Calculated properties

Calculations on VMoSe4 (P-6m2) with rev-vdW-DF2 yield an E_form of -0.70 eV per atom.
With DFT-LDA, we obtain for rhombohedral AlLaO3 (+2.4% uniaxial strain parallel to [1-100]) a strain energy of 5.271 meV atom⁻¹ and a uniaxial normal stress (compression negative) of 7.276 GPa.
Calculations on FeMnCa2Si2 (P-4m2) with SevenNet-0 (machine-learned potential) yield an E_form of -0.40 eV per atom.
Calculations on Sn2SiO2 (I-4m2) with PBE+D3(BJ) yield an electronic density of states near the Fermi level (within about 0.2 eV) of 0.347 states/eV per atom.
With PET-OMat-S+D3(BJ) (machine-learned potential), we obtain for B3Sb2As (Imm2) an average volume per atom of 16.3 Å3/atom.
Calculations on TiVTa2Si4 (Pmm2) (shear strain of +6.75% between the [010] and [001] directions) with GGA-PBEsol yield an electronic density of states near the Fermi level (within about 0.2 eV) of 0.481 states/eV per atom, a strain energy of 27.61 meV atom⁻¹ and a shear stress of 8.747 GPa.
Calculations on Ni2Cu3MnO6 (P-3m1) with PBE+U yield an E_form of -1.16 eV per atom.
With B3LYP, we obtain for S (P3221) (under 3 GPa pressure) a calculated smallest direct gap of 3.066 eV.
Calculations on CrTi4N5 (R-3m) (under 12 GPa pressure) with GGA-PBE yield a unit cell dimension a of 2.965 Å, a lattice parameter c of 35.65 Å, a crystal density of 5.753 g/cm^3, a ⟨dNN⟩ of 2.077 Å, a d_min(Ti–first shell) of 2.087 Å and a d_max from Ti to its first coordination shell of 2.103 Å.
With rev-vdW-DF2, we obtain for ordered Mo0.75W0.25Te2 (Imm2) (remark: doubtful) a hole effective mass mh* harmonically averaged over directions of 1.526 m_0.
With GGA-PBEsol, we obtain for AlScO3 (R3c) (-3.6% uniaxial strain parallel to [0001]) a strain energy of 8.958 meV atom⁻¹ and a uniaxial normal stress (compression negative) of -7.745 GPa.
Calculations on BAlSb2 (P-4m2) (-1.2% uniaxial strain parallel to [110]) with MACE-MPA-0 (machine-learned potential) yield a softest optical mode frequency at q = 0 (negative if unstable) of 80.78 cm-1.
Calculations on HfSnPb2S6 (Amm2) (at the lattice parameters of Pb2SnTiS6) with GGA-PBE yield an average electron effective mass of 0.89 m_0.
With GGA-PBE, we obtain for TaSbS5 (I4mm) an average volume per atom of 36.4 Å3/atom.
Calculations on ordered GaSe0.75S0.25 (P3m1) ((0001) plane strained biaxially by -2.4%) with PBE0@PBE yield a calculated smallest direct gap of 3.019 eV.
Calculations on MnBaGe (P4/nmm) with DFT-LDA yield an electronic density of states near the Fermi level (within about 0.2 eV) of 0.635 states/eV per atom and a highest spin moment of any atom of 3.109 μB. In the lab, it shows an ordered moment of 3.7 μB (powder, for Mn, neutron diffraction).
With GGA-PBE, we obtain for GaAgSe2 (P3m1) an average volume per atom of 26.7 Å3/atom. Measurements on GaAgSe2 (I-42d) find a volume of 24.26 Å³/atom (diffraction).
Calculations on CrSr2Ge2O8 (P4bm) with PBE+U yield an average volume per atom of 15.3 Å3/atom.
With MACE-MPA-0 (machine-learned potential), we obtain for ZrPb2SiO6 (Amm2) (remark: without LO-TO splitting) a highest optical phonon frequency at Γ of 857 cm-1.
Calculations on Heusler AlFe2Mn (+0.8% uniaxial strain parallel to [110]) with GGA-PBEsol (remark: not the ground state) yield a Fermi-surface average of vF of 1.192 10⁵ m/s, a highest spin moment of any atom of 2.205 μB, a strain energy of 0.779 meV atom⁻¹ and a uniaxial normal stress (compression negative) of 2.880 GPa.
With HSE, we obtain for MoSnZr2Te8 (P2/m) (remark: not the ground state) a net magnetization of 0.13 μB per atom.
Calculations on MnCo3PbGa3 (R3) (-2% biaxial strain in the (0001) plane) with GGA-PBEsol yield an out-of-plane strain ε⊥ for the (0001) orientation of 2.367 %.
Calculations on alpha-Sn (Fd-3m) with PW91 yield an electronic density of states near the Fermi level (within about 0.2 eV) of 0.082 states/eV per atom.
Calculations on SnTiSr2O6 (P4/m) (at the lattice parameters of Sr2HfSnO6) with PW91 yield a calculated electronic band gap of 2.04 eV.